{"compound": "Ga6N5P", "space_group": "P3m1", "method": "PET-OMat-S (machine-learned potential)", "remark": "without LO-TO splitting", "ω_max(Γ) [cm^-1]": 673}
{"compound": "wurtzite AlN", "space_group": "P63mc", "system": "-2% uniaxial strain along [0001]", "method": "GGA-PBEsol", "remark": "without LO-TO splitting", "ω_max(Γ) [cm^-1]": 722, "observed": "AlN (F-43m): highest zone-centre phonon 646 cm⁻¹ (film, infrared spectroscopic ellipsometry)"}
{"compound": "SiGe", "space_group": "Amm2, #38", "method": "r²SCAN", "remark": "without LO-TO splitting", "ω_max(Γ) [cm^-1]": 475, "observed": "Si0.5Ge0.5 (diamond-type random alloy, Fd-3m): highest zone-centre phonon 490 cm⁻¹ (film, 300 K, Raman scattering)"}
{"compound": "Si6GeSn5", "space_group": "P3m1, #156", "method": "GFN1-xTB (tight binding)", "remark": "without LO-TO splitting", "ω_max(Γ) [cm^-1]": 437}
{"compound": "In5Ni6Pd", "space_group": "Imm2, #44", "method": "SevenNet-l3i5 (machine-learned potential)", "remark": "without LO-TO splitting", "ω_max(Γ) [cm^-1]": 252}
{"compound": "AlB2-type TiB2", "space_group": "P6/mmm", "method": "r²SCAN", "remark": "without LO-TO splitting", "ω_max(Γ) [cm^-1]": 894}
{"compound": "C11b NbSi2", "space_group": "I4/mmm", "method": "PET-OMat-S (machine-learned potential)", "remark": "without LO-TO splitting", "ω_max(Γ) [cm^-1]": 329}
{"compound": "Ge3Si3N8", "space_group": "Imm2, #44", "system": "under biaxial strain of +1.5% in the (001) plane", "method": "DFT-LDA", "remark": "without LO-TO splitting", "ω_max(Γ) [cm^-1]": 900}